Crystal	Symmetry	System	experimental value	Method	Remark	Volume [Å³ per atom]
Hf2PtGe	P21/m	+0.5% biaxial strain in the (001) plane	-	HSE06	-	19.1
zircon-type lutetium orthovanadate	-	-	volume = 12.80 Å³/atom (298 K, diffraction)	PBEsol	-	12.7
Bi2CoFeO8	Cmmm	under biaxial strain of +0.75% in the (100) plane	-	MACE-MPA-0 (machine-learned potential)	-	12.5
Cu2SiTe4Zn	Aem2	-	-	MACE-MPA-0 (machine-learned potential)	-	28.0
Mg6S5Se	R3m	-	-	PET-OMAD-S (machine-learned potential)	-	23.1
BaP2Ti	Cmcm	-	-	r2SCAN	-	24.5
MoNi3Pt4	I4/mmm	external pressure of 1.5 GPa	-	r2SCAN	-	13.5
IPdSr2	P21/m	-	-	PET-OMat-S (machine-learned potential)	-	34.4
neptunium tetrachloride (NpCl4)	I41/amd	-	volume = 25.38 Å³/atom (diffraction)	SevenNet-0 (machine-learned potential)	-	26.7
Sc2SbSe	R-3m	-2.4% biaxial strain in the (11-20) plane	-	PBEsol	-	21.3
Nb5Ni2	I4/mmm	at 4 GPa	-	PET-MAD-S 1.6 (machine-learned potential)	-	15.6
Cu6O8Sn	Fm-3m	external pressure of 1.5 GPa	-	r2SCAN	-	12.6
ordered Hg0.8Zn0.2Se0.2Te0.8	I-4m2	-	-	Stillinger-Weber (force field)	-	31.4
NaO8S2Sc	C2/m	-	-	PBEsol	-	13.3
WY2	I4/mmm	external pressure of 2 GPa	-	AM05	-	24.3
CdPb5Se3Te3	P3m1	under biaxial strain of -1.5% in the (11-20) plane	-	r2SCAN	-	30.5
La4Bi3Te	P2/c	+1% biaxial strain in the (100) plane	-	HSE06	-	36.1
Cu6In2SbSn	Pmm2	-	-	PET-OMat-S (machine-learned potential)	-	17.7
Ba2PrRuO6	P4/mmm	+4.5% uniaxial strain along [100]	-	PBEsol	doubtful: the run may have ended in a false, metastable or unconverged electronic or spin state	14.7
ordered GaSe0.5S0.5	R3m	under biaxial strain of +2% in the (0001) plane	-	r2SCAN+D4	-	23.7
AlMn2S8Ti3	R-3m	-	-	HSE06	-	19.6
MoRh2TaTi2	P4mm	-	-	PBEsol	-	15.2
Ag3CoSr4	R-3m	-	-	PET-OMat-S (machine-learned potential)	not the ground state	29.0
CsCl-type rhodium aluminide	-	under biaxial strain of -1% in the (110) plane	-	r2SCAN	-	13.0
ordered GeSe0.25Te0.75	Pmc21	under biaxial strain of -1.5% in the (001) plane	-	r2SCAN+rVV10	-	25.5
BaSrY2O5	P-1	P-1 order with 0% unlike pairs	-	PBEsol	-	16.3
IrSn2	Fm-3m	under biaxial strain of +0.75% in the (110) plane	unstrained IrSn2 (Fm-3m): volume = 21.22 Å³/atom (diffraction)	MS1	-	21.3
Cr5Mn3	Im-3m	-	-	PBEsol	-	10.8
Ag5Ge	R32	-	-	PBEsol	-	16.7
Pb4S2Se3Sn	R-3m	under biaxial strain of -1% in the (0001) plane	-	r2SCAN	-	27.6
gamma-silicon nitride	-	-	Si3N4 (P63/m): volume = 10.40 Å³/atom (295 K, diffraction)	r2SCAN	-	8.3
Rh2O3(II)-type indium(III) oxide	-	-	In2O3 (R-3c): volume = 12.61 Å³/atom (diffraction)	PET-OMAD-S (machine-learned potential)	-	12.4